1. Cu2CoSe3 (space group Pmmn): SCAN+rVV10 computed bandgap energy 0.0 eV
2. C3H5N5 (space group P2_1/c, no. 14): PET-OMat-S+D3(BJ) (machine-learned potential) frequency of the lowest Γ-point optical mode (negative values denote imaginary frequencies) 39.67 1/cm
3. stannite Cu2HgGeS4 (space group I-42m): r2SCAN+D3(BJ)+SOC atomic volume 20 A^3/atom [measured: volume = 19.84 Å³/atom (diffraction)]
4. Ga2TeSe4 (space group I4/m, no. 87), under uniaxial strain of -1% in the [001] direction: PBEsol atomic volume 25 A^3/atom
5. In8NAs7 (space group R3, no. 146): LDA (remark: doubtful: it includes the strain energy of another functional's geometry) heat of formation -0.1 eV atom⁻¹
6. Ca2FeO3Cl (space group P4/nmm): PBEsol electronic density of states near the Fermi level (within about 0.4 eV) 0.396 states/eV per atom, spin polarization P close to the Fermi level -68.67 %, maximum site-projected spin moment 3.382 μ_B [measured: ordered moment = 3.89 μB (for Fe, at 4 K, by neutron diffraction, on a powder)]
7. Mn3ReHf2 (space group R-3m, no. 166): PBEsol electronic density of states near the Fermi level (within about 0.2 eV) 0.838 states/eV per atom, spin polarization P close to the Fermi level 29.89 %, polycrystalline shear modulus in the Voigt-Reuss-Hill approximation 83.96 GPa, Hill Young's modulus EH 223.1 GPa, elastic constant C11 326.6 GPa, elastic constant C12 139.8 GPa
8. Pu2Ir (space group P-62m): PET-OMat-S (machine-learned potential) heat of formation -0.5 eV atom⁻¹